An isolated sheet of Hf₂PtS₃Se₃ was studied in HISS, where its electron affinity equals 4.54 eV.

The As_Se defect in Sc₂SSe₂ (Immm) (6.25% As doping) was studied in DFT (r2SCAN), where its lattice constant a equals 3.710 Å, its lattice constant b equals 5.400 Å, its lattice constant c equals 11.57 Å and its change in volume per atom equals -0.059 %.

stannite-type Cu₂ZnSnSe₄ was studied in DFT (r2SCAN), where its lattice constant a equals 5.691 Å and its lattice constant c equals 11.42 Å. When it is measured, a = 5.692 Å (polycrystal, powder X-ray diffraction).

Within DFT (PBEsol), the In_Pd defect in L12 FePd₃ (Pm3̄m) (sublattice concentration 1/24) is found to have a density of states within about 0.4 eV of the Fermi level of 1.018 states/eV per atom, a spin polarisation near the Fermi level of -58.00 %, a net spin moment of the cell of 33.26 μB and a largest spin moment on one atom of 3.322 μB.

A sheet of Hf3Zr2S2Se8 (Cm) (1 layer) was studied in TM, where its ionization energy equals 5.79 eV.

Within hybrid DFT (HSE06), SrIn2O4 (P21/m) is found to have a median energy of the optical transitions of 10.35 eV.

Within DFT (PBEsol), the Pd_Co defect in hexagonal MnCoGe (sublattice concentration 1/12) is found to have a density of states within about 0.4 eV of the Fermi level of 0.773 states/eV per atom, a spin polarisation near the Fermi level of -12.20 %, a net spin moment of the cell of 34.71 μB and a largest spin moment on one atom of 2.686 μB.

Within r2SCAN+rVV10, MnTe₂ (Cmcm) is found to have a density of states within about 0.4 eV of the Fermi level of 0.269 states/eV per atom and a largest spin moment on one atom of 3.656 μB. When MnTe2 (pyrite, Pa-3) is measured, the ordered moment is 5 μB (for Mn).

Cd substituting for In (6-fold site) in MgIn2O4 (Imma) (1 in 8) was studied in DFT-LDA, where its net spin moment of the cell equals 0.999 μB and its largest spin moment on one atom equals 0.145 μB.

The Al_Ga defect in YCu₃Ga₂ (P6/mmm) (sublattice concentration 1/12) was studied in DFT (r2SCAN), where its substitution energy equals -0.12 eV.

Within WC, Cu₄TeSeS₂ (P1) (remark: doubtful: it includes the strain energy of another functional's geometry) is found to have an energy of mixing from Cu2TeS and Cu2SeS in the Cmc21 structure of 0.285 meV/atom.

The Au_Al defect in CaF2-type PtAl₂ (sublattice concentration 1/16) was studied in DFT (r2SCAN), where its lattice constant a equals 5.924 Å, its mean distance from the doped site to its 4 nearest neighbours equals 2.663 Å and its change in volume per atom equals 1.010 %.

The neutral Vac_Cu defect in Nb₂Cu₃Al (P6₃/mmc) (36-atom host supercell, chemical potentials taken from the elemental phases) was studied in DFT (PBEsol), where its formation energy equals 1.78 eV.

Lu2BiO2 (I4/mmm) was studied in hybrid DFT (HSE06), where its computed band gap equals 0.00 eV. Experiment gives Lu2BiO2 (I4/mmm) a band gap of 0 eV (ThCr2Si2 type, a metal, no gap).

zinc blende AlP was studied in HISS, where its computed widest gap near the Fermi level equals 2.628 eV and its computed gap between filled and empty levels equals 2.628 eV. In the lab, AlP (F-43m) shows a band gap of 2.45 eV (300 K, indirect).

Within r2SCAN0, a neutral O vacancy (site 1 of 4) in MgV2P2O10 (C2/m) (30-atom cell) is found to have a computed gap between filled and empty levels of 1.429 eV, a net spin moment of the cell of 6 μB and a largest spin moment on one atom of 2.640 μB.

A slab model of the (001) surface of MgRhZn (approximately 14 Å thick, indexed in the unit cell of the ordered structure) was studied in WC, where its density of states within about 0.2 eV of the Fermi level equals 0.476 states/eV per atom.

Al₂Si₂SO₅ (Cm) was studied in DFT (PBEsol), where its transverse speed of sound in a polycrystal equals 4.935 km/s and its elastic Debye temperature equals 717.6 K.

Within optB86b-vdW, Cu8SiGe (P4/m) is found to have a formation energy of -0.02 eV per atom.

BeCu₂SiTe₄ (I4̄2m) was studied in hybrid DFT (HSE06), where its computed widest gap near the Fermi level equals 0.833 eV and its computed gap between filled and empty levels equals 0.833 eV.

Within WC, a (100) slab of Co₃PdNi₃ (I4mm) (6.3 Å thin film) is found to have a work function of 4.41 eV.

Within DFT (r2SCAN), the neutral Vac_Pt defect (site 3 of 4) in Mg₂Pt₉Sn (P4/mmm) (24-atom host supercell, chemical potentials taken from the elemental phases) is found to have a formation energy of 1.99 eV.

The neutral Cᵢ defect in filled β-Mn-type Mo₃Ni₂N (24-atom supercell) was studied in DFT (r2SCAN), where its largest shift of a host atom equals 0.370 Å.

Ti₅C₄O (R3̄m) was studied in r2SCAN+rVV10, where its density of states within about 0.4 eV of the Fermi level equals 0.362 states/eV per atom.

Within DFT (r2SCAN), Rb substituting for Ba (site 3 of 3) in Ba4Ta2O9 (P63/m) (1 in 8) is found to have a net spin moment of the cell of 1 μB and a largest spin moment on one atom of 0.251 μB.

Within DFT (PBEsol), the neutral Al_In defect in La₆In₂Al (P31m) (27-atom supercell) is found to have a mean outward shift of the defect site's first shell of neighbours of -0.057 Å and a largest shift of a host atom of 0.081 Å.

Within MACE-MPA-0 (machine-learned potential), Co2FeNi6 (P-1) is found to have a volume of 11.1 Å³ per atom.

CrGa2S4 (P-3m1) was studied in r2SCAN-L, where its magnetic moment equals 0.54 μB per atom.

Within DFT (r2SCAN), the neutral Cuᵢ defect in Fe₂P₂O₇ (P2₁/c) (44-atom supercell) is found to have a net spin moment of the cell of 31 μB and a largest spin moment on one atom of 3.522 μB.

An isolated sheet of SbTeBr (P3m1) (2-layer-thick film) was studied in rVV10 (remark: doubtful), where its ionization energy equals 6.49 eV.

Within PET-OMat-S (machine-learned potential), In₂Ga₂PSb₃ (P3m1) is found to have a lowest optical phonon at the zone centre (negative if imaginary) of 29.98 cm⁻¹.

Y₆GaAs₂ (P6̄2m) was studied in PET-MAD-S 1.6 (machine-learned potential) (remark: doubtful: the cell is unstable against strain in DFT), where its elastic constant C44 equals 47.04 GPa, its Poisson's ratio (Hill average) equals 0.274, its longitudinal speed of sound in a polycrystal equals 4.441 km/s, its transverse speed of sound in a polycrystal equals 2.478 km/s and its elastic Debye temperature equals 279.4 K.